crystal, symmetry, experiment, functional, result
InKSc₂Te₄, C2/m, -, r2SCAN+rVV10, V/N 31.1 Å3/atom
barium magnesium rhenium oxide, Fm-3m, "saturation moment per atom = 0.0307 μB (2 K, magnetometry at 7 T along the easy [110] axis)", PBE, magnetization M 0.10 μB/atom
CoIr₆Ta, Fm-3m, -, r²SCAN, V/N 14.3 Å3/atom
AgBaLaTe₃, Cmcm, -, r²SCAN, heat of formation -1.57 eV/atom